Simulation summary

When a (210)-oriented La3Ni2Ge2 surface (space group Pbcm) (spin polarisation off) is calculated with GGA-PBEsol, the work function φ is 3.08 eV. We ran r²SCAN on the (211) surface of Pd2MnSn (space group Fm-3m) and found that its work function φ is 4.38 eV. When the (201) surface of YIrSi (space group Pnma) is calculated with r²SCAN, the work function φ is 3.57 eV. When a (113)-oriented Ca2IrIn8 surface (space group P4/mmm) is calculated with r²SCAN, the work function φ is 3.87 eV. When a (112)-oriented Ta4NiGa surface (space group P4/nbm) (spin polarisation off) is calculated with r²SCAN, the work function φ is 4.20 eV. We ran r²SCAN on a (10-1)-oriented TiTa5C6 surface (space group C2/m) and found that its work function φ is 3.53 eV. When a (021)-oriented Sr2AuIn5 surface (space group Cmcm) is calculated with r²SCAN, the work function φ is 3.10 eV. We ran r²SCAN on a (30-31)-oriented ThNi5 surface (space group P6/mmm) and found that its work function φ is 3.95 eV. When a (331)-oriented Co2TaGa surface (space group Fm-3m) is calculated with r²SCAN, the work function φ is 4.56 eV. We ran r²SCAN on a (11-22)-oriented Ti2Mn3Ge surface (space group P6_3/mmc) and found that its work function φ is 4.02 eV. When a (211)-oriented YFe4Ge2 surface (space group P4_2/mnm) is calculated with r²SCAN, the work function φ is 4.09 eV. We ran r²SCAN on a (310)-oriented HfZr4N5 surface (space group I4/m) and found that its work function φ is 2.15 eV. We ran r²SCAN on a (102)-oriented GdCoC surface (space group P4_2/mmc) and found that its work function φ is 3.47 eV. When the (100) surface of Ti6In2O (space group C2/m) is calculated with r²SCAN, the work function φ is 4.31 eV. When a (10-10)-oriented MgZn2-type TiZn2 surface is calculated with r²SCAN, the work function φ is 4.41 eV. When the (131) surface of Mn2CoAl2B2 (space group Cmmm) is calculated with r²SCAN, the work function φ is 4.54 eV. When a (031)-oriented Y3Os surface (space group Pnma) is calculated with r²SCAN, the work function φ is 3.12 eV. When the (111) surface of C54 TiSi2 (space group Fddd) is calculated with r²SCAN, the work function φ is 4.52 eV. Experimentally, TiSi2 (Fddd) has a work function of 4.53 eV (photoemission in ultrahigh vacuum). When a (110)-oriented B2 ZrZn surface is calculated with r²SCAN, the work function φ is 4.09 eV. When a (210)-oriented Zr4Ir surface (space group I4/m) is calculated with r²SCAN, the work function φ is 3.97 eV. When a (011)-oriented YPtCu surface (space group Cmcm) is calculated with r²SCAN, the work function φ is 3.38 eV. When the (114) surface of TaMo7 (space group Immm) is calculated with r²SCAN, the work function φ is 4.54 eV. When a (110)-oriented SrAg2Ge2 surface (space group I4/mmm) is calculated with r²SCAN, the work function φ is 3.75 eV. When the (001) surface of Fe4Pt (space group I4/m) is calculated with r²SCAN, the work function φ is 4.15 eV.